First-principles data

HSE06 predicts that LiY2Cr3O6(CO3)2 (P-1) has a calculated energy gap of 4.68 eV.
AFQMC on cohesion (against r2SCAN) predicts that BeO (Fm-3m) has an auxiliary-field quantum Monte Carlo correction to the cohesive energy of -0.13 eV atom⁻¹.
r2SCAN+DMFT at 600 K gives SnV3O9 (Cc) a proportion of the DMFT states at the poorer bandgap edge belonging to one kind of magnetic ion of 32 %.
r2SCAN fit to orders predicts that Co2O(PO4) (C2/c) (transition: Néel) has a mean-field Néel temperature T_N from energy mapping of 886 K, a Weiss constant from a fit to ordered spin states of -360 K, a spin-wave bandwidth (total-energy mapping method) of 164 meV and a spin-wave velocity (total-energy mapping) of 35.7 km/s.
r²SCAN gives O4 Tc1 W1 (I4_1md, No. 109) a volume per atom of 11.0 A^3/atom.
r2SCAN+rVV10 predicts that Mg3 O2 S1 (Cmcm, No. 63) has an E_form of -2.50 eV atom⁻¹.
r²SCAN gives Lu2 O4 Zn1 (Fddd, No. 70) a ρ of 8.69 g/cm3, a decomposition energy (negative if stable) of 137 meV per atom and a cohesive energy E_c of 6.16 eV atom⁻¹.
r²SCAN gives Ba1 Bi2 Fe3 K1 Mn1 O10 (Pmm2, No. 25) a bulk modulus B of 117 GPa.
r2SCAN+U gives Li1 O12 V8 (Cc, No. 9) a volume per atom of 10.6 A^3/atom.
HSE06 predicts that In2 O8 Ru1 V1 (P2/c, No. 13) has a calculated minimum vertical gap between the valence and conduction bands of 2.27 eV.
r²SCAN predicts that AlGe2MoN5 (Cmc21) has a volume per atom of 10.9 A^3/atom.
r2SCAN+rVV10 predicts that NbCo2 (I4/mmm) has a volume per atom of 13.3 A^3/atom. Experiment gives NbCo2 (Fd-3m) a volume of 12.95 Å³/atom (diffraction).
r2SCAN+rVV10 predicts that Ag1 O6 P1 Sc2 (P2_12_12_1, No. 19) has an E_form of -2.87 eV atom⁻¹.
r²SCAN gives a Co3 Fe5(110) slab (Im-3m, No. 229) a specific surface energy of 2.71 J/m².
r2SCAN+rVV10 gives rutile tellurium dioxide a G of 48 GPa and an E of 131 GPa. Experiment gives TeO2 (P41212) a Young's modulus of 45 GPa. Experiment gives TeO2 (paratellurite, P41212) a shear modulus of 20.4 GPa (298 K, isotropic average).
r²SCAN predicts that ZnBeMo2N4 (P3m1) has a volume per atom of 9.6 A^3/atom.